| crystal | space group | case | theory | remark | calculated VBM–CBM gap [eV] | experimental value |
|---|---|---|---|---|---|---|
| monoclinic HfO2 | P2_1/c, No. 14 | (001)-plane biaxial strain: +3% | DFT (PBEsol) | - | 3.89 | unstrained HfO2 (P21/c): band gap = 5.9 eV |
| epsilon-FeSi | P2_13, No. 198 | (111)-plane biaxial strain: +1% | DFT (PBEsol) | doubtful: the gap is so narrow that the bands may be crossed or inverted | 0.12 | unstrained FeSi (B20, P213): band gap = 0.05 eV (at low temperature, approximate) |
| CaCdSi2O6 | C2/c, No. 15 | using the CaZnSi2O6 cell parameters | PBE0 | - | 6.57 | - |
| InNbO2Te2 | P2_1, No. 4 | uniaxially strained by +2% along [001] | HSE06@PBE | - | 0.93 | - |
| WS2 | P6_3/mmc, No. 194 | - | DFT (PBEsol) | - | 0.83 | band gap = 1.4 eV (bulk, indirect) |
| Pt2Mo-type MoNi2 | - | - | DFT (LDA) | - | 0.00 | - |
| Y3AlO6 | R3 | - | HSEsol | - | 6.07 | - |
| W3MoS3Se5 | P3m1, No. 156 | (0001)-plane biaxial strain: -1.2% | GFN1-xTB (tight binding) | - | 0.81 | - |
| SnSSe | - | freestanding sheet | HSE06@PBE | - | 1.49 | - |
| Ta2CN | P3m1, No. 156 | (0001) plane strained biaxially by -3%, remaining dimensions unchanged | r²SCAN+D3(BJ)-ATM | - | 0.00 | - |
| Mo2RuN3 | P-6m2 | - | DFT (r2SCAN) | - | 0.00 | - |
| ordered Sc0.5Al0.5N | P3m1, No. 156 | - | hybrid DFT (HSE06) | - | 4.35 | - |